First-principles data

- Cd5Zn2Se2Te5 [R3m, No. 160], +2.4% uniaxial strain along [0001]: PBEsol average volume per atom 31.0 Å^3/atom
- AuGaGeSe4 [I-4]: r²SCAN (remark: without LO-TO splitting) highest-frequency Γ mode without LO–TO splitting 276 1/cm
- ordered AlP0.5As0.5 [P-3m1, No. 164]: PBEsol E_form -0.32 eV per atom
- SnO2 (tin dioxide) [P6222, No. 180]: PBEsol average volume per atom 22.6 Å^3/atom [lab value: SnO2 (P42/mnm): volume = 11.92 Å³/atom (diffraction)]
- HfPt2S2Se4 [P-3m1, No. 164]: rev-vdW-DF2 average volume per atom 21.7 Å^3/atom
- In8Al2N8BiSb [Pm]: PET-MAD-S 1.6 (machine-learned potential) (remark: without LO-TO splitting) highest-frequency Γ mode without LO–TO splitting 752 1/cm
- TaNbO [P4mm, No. 99]: vdW-DF3-opt1 density of states within about 0.2 eV of the Fermi energy 0.596 states/eV per atom
- Mg3SiO [Imma, No. 74]: PBEsol E_form -1.07 eV per atom